First-principles data

compound  symmetry  system  theory  calculated energy gap [eV]  experiment
L21 ScCu2Al(110)  -  8.7 Å thick film  AM05  0.0  -
monoclinic ScInGaAlAs4  Pm  -  GW (G0W0 from PBE)  1.2  -
Nb4SiBi2  -  thin (100)-oriented layer, ~10 Å thick, indexed on the ordered crystal's axes, outermost Nb replaced by Ti  HSE03  0.0  -
orthorhombic Pt6Ni5P (platinum nickel phosphide)  Immm  (001) slab, 17.2 Å thick film  HSE06  0.0  -
tetragonal LaSn2O6 (lanthanum tin oxide)  I-42m  -  r2SCAN  0.0  -
orthorhombic ScGe2 (scandium germanide)  Cmcm  (100) slab, 3.9 Å thick film  HSE06  0.0  bulk ScGe2 (Cmcm): band gap 0 eV (a metal, no gap)
tetragonal LaPtBN(100)  P4/nmm  3.8 Å thick film  PBEsol  0.0  bulk LaPtBN (P4/nmm): band gap 0 eV (a metal, no gap)
monoclinic intermetallic Ag5Cu(010)  Cm  5.6 Å thick film  PBEsol  0.0  -
orthorhombic LuScMn4C4 (lutetium scandium manganese carbide)  F222  -  HSE12s  0.0  -
hexagonal intermetallic SrMgAl4(10-10)  P6/mmm  12.0 Å thick film  HSE06  0.0  -
monoclinic intermetallic ScRhPt2  C2/m  -  optB88-vdW  0.0  -
tetragonal Ba2CaCu2ZnO6(101)  P4/mmm  11.0 Å thick film  HSE06  0.0  -